GGA-PBEsol gives hcp Zr (+2.4% [11-20] uniaxial strain) an a-axis length of 3.176 Å, a lattice constant c of 5.086 Å, a mass density of 6.707 g/cm^3, a mean nearest-neighbor separation of 3.132 Å, a minimum first-shell distance around Zr of 3.132 Å and a maximum first-shell Zr–neighbour separation r<sub>max</sub> of 3.258 Å. When unstrained Zr (hcp, P63/mmc) is measured, the density is 6.57 g/cm³ (293 K). When unstrained Zr (α (hexagonal), P63/mmc) is measured, a = 3.231, c = 5.148 Å (293 K). GGA-PBEsol gives trigonal Mg<sub>3</sub>Sb<sub>2</sub> (-1% [11-20] uniaxial strain) an a-axis length of 4.561 Å, a lattice constant c of 7.193 Å, a mass density of 4.086 g/cm^3, a mean nearest-neighbor separation of 2.868 Å, a minimum first-shell distance around Mg of 2.820 Å and a maximum first-shell Mg–neighbour separation r<sub>max</sub> of 3.244 Å. Experimentally, unstrained Mg3Sb2 (hexagonal, P-3m1) has a density of 4 g/cm³. Experimentally, unstrained Mg3Sb2 (α, La2O3 type, P-3m1) has a = 4.582, c = 7.243 Å. GGA-PBEsol gives NiB (#63) (under biaxial strain of -1.6% in the (100) plane) an a-axis length of 2.950 Å, a b-axis length of 7.185 Å, a lattice constant c of 2.920 Å, a mass density of 7.459 g/cm^3, a mean nearest-neighbor separation of 1.904 Å and a minimum first-shell distance around B of 1.763 Å. When NiB (oC8, Cmcm) is measured, a = 2.93 Å (on the paper's own axes). When unstrained NiB (CrB type, Cmcm) is measured, the density is 7.13 g/cm³. GGA-PBEsol predicts that ordered Ga<sub>0.5</sub>Al<sub>0.5</sub>Sb (#115) (under biaxial strain of +1.5% in the (001) plane) has an a-axis length of 4.411 Å, a lattice constant c of 6.043 Å, a mass density of 4.804 g/cm^3, a mean nearest-neighbor separation of 2.671 Å, a minimum first-shell distance around Ga of 2.669 Å and a maximum first-shell Ga–neighbour separation r<sub>max</sub> of 2.669 Å. GGA-PBEsol gives AlTi<sub>2</sub>C MAX phase (#194) (under biaxial strain of +3% in the (0001) plane) an a-axis length of 3.129 Å, a lattice constant c of 13.46 Å, a mass density of 3.922 g/cm^3, a mean nearest-neighbor separation of 2.313 Å, a minimum first-shell distance around Al of 2.886 Å and a maximum first-shell Al–neighbour separation r<sub>max</sub> of 3.129 Å. Experiment gives unstrained AlTi2C (211 MAX phase, P63/mmc) a density of 4.1 g/cm³. Experiment gives unstrained AlTi2C (P63/mmc) a = 3.04, c = 13.6 Å (powder, XRD). GGA-PBEsol gives rhombohedral TiBaO<sub>3</sub> (+3% [0001] uniaxial strain) an a-axis length of 5.617 Å, a lattice constant c of 7.131 Å, a mass density of 5.962 g/cm^3, a mean nearest-neighbor separation of 2.053 Å, a minimum first-shell distance around Ba of 2.780 Å and a maximum first-shell Ba–neighbour separation r<sub>max</sub> of 2.978 Å. Experiment gives unstrained TiBaO3 (R3m) a = 5.655, c = 6.955 Å (diffraction). Experiment gives unstrained TiBaO3 (tetragonal, P4mm) a density of 6.02 g/cm³ (calculated from crystal structure). GGA-PBEsol gives infinite-layer CuCaO<sub>2</sub> an a-axis length of 3.817 Å, a lattice constant c of 3.148 Å, a mass density of 4.909 g/cm^3, a mean nearest-neighbor separation of 2.050 Å, a minimum first-shell distance around O of 1.909 Å and a maximum first-shell O–neighbour separation r<sub>max</sub> of 1.909 Å. In the lab, it shows a = 3.85, c = 3.16 Å (tetragonal). GGA-PBEsol predicts that AuCu3-type Ga<sub>3</sub>Sc has an a-axis length of 4.051 Å, a mass density of 6.349 g/cm^3 and a mean nearest-neighbor separation of 2.864 Å. Measurements on Ga3Sc (Pm-3m) find a = 4.095 Å (diffraction). GGA-PBEsol predicts that alpha-MgH2 (P42/mnm) has an a-axis length of 4.472 Å, a lattice constant c of 3.006 Å, a mass density of 1.454 g/cm^3, a mean nearest-neighbor separation of 1.925 Å, a minimum first-shell distance around Mg of 1.925 Å and a maximum first-shell Mg–neighbour separation r<sub>max</sub> of 1.946 Å. In the lab, MgH2 (P42/mnm) shows a = 4.501, c = 3.01 Å (α, rutile) and a density of 1.42 g/cm³ (β, rutile type, calculated from unit cell). GGA-PBEsol predicts that chalcopyrite TlCuSe<sub>2</sub> has an a-axis length of 5.846 Å, a lattice constant c of 11.79 Å, a mass density of 7.022 g/cm^3 and a mean nearest-neighbor separation of 2.468 Å. Measurements on it find a = 5.844, c = 11.65 Å (chalcopyrite, 298 K, low-temperature form) and a density of 7.08 g/cm³ (chalcopyrite). GGA-PBEsol gives zinc-blende BP an a-axis length of 4.521 Å, a mass density of 3.003 g/cm^3, a mean nearest-neighbor separation of 1.958 Å and a B–neighbour distance averaged over the 4 closest atoms of 1.958 Å. When it is measured, a = 4.538 Å and the density is 2.9 g/cm³. GGA-PBEsol predicts that beta-AlLi (-1.5% [111] uniaxial strain) has an a-axis length of 6.296 Å, a mass density of 1.806 g/cm^3, a mean nearest-neighbor separation of 2.692 Å, a minimum first-shell distance around Li of 2.686 Å, a maximum first-shell Li–neighbour separation r<sub>max</sub> of 2.739 Å and a ⟨ε<sub>⊥</sub>⟩ of 0.174 %. In experiments on unstrained AlLi (δ, Fd-3m), a = 6.38 Å (precipitate in Al-Li alloys). In experiments on unstrained AlLi (δ, cubic, Fd-3m), the density is 1.725 g/cm³. GGA-PBEsol predicts that cubic NbC has an a-axis length of 4.450 Å, a mass density of 7.909 g/cm^3, a mean nearest-neighbor separation of 2.225 Å, a minimum first-shell distance around C of 2.225 Å and a maximum first-shell C–neighbour separation r<sub>max</sub> of 2.225 Å. Experiment gives NbC (Fm-3m) a = 4.46 Å (fcc, pyrolytic deposit) and a density of 7.8 g/cm³ (fcc, pyrolytic deposit). GGA-PBEsol gives GaSrGeH (#156) (under biaxial strain of +1% in the (0001) plane) an a-axis length of 4.240 Å, a lattice constant c of 4.824 Å, a mass density of 5.107 g/cm^3, a mean nearest-neighbor separation of 2.121 Å, a minimum first-shell distance around H of 1.744 Å and a maximum first-shell H–neighbour separation r<sub>max</sub> of 1.744 Å. GGA-PBEsol predicts that ordered ZnS<sub>0.5</sub>Se<sub>0.5</sub> (#115) (under biaxial strain of +4.5% in the (001) plane) has an a-axis length of 4.058 Å, a lattice constant c of 5.178 Å, a mass density of 4.709 g/cm^3, a mean nearest-neighbor separation of 2.388 Å, a minimum first-shell distance around Zn of 2.368 Å and a maximum first-shell Zn–neighbour separation r<sub>max</sub> of 2.447 Å. GGA-PBEsol gives Ta<sub>3</sub>Sb (#223) an a-axis length of 5.242 Å, a mass density of 15.32 g/cm^3 and a mean nearest-neighbor separation of 2.698 Å. In the lab, Ta3Sb (Pm-3n) shows a = 5.259 Å (A15).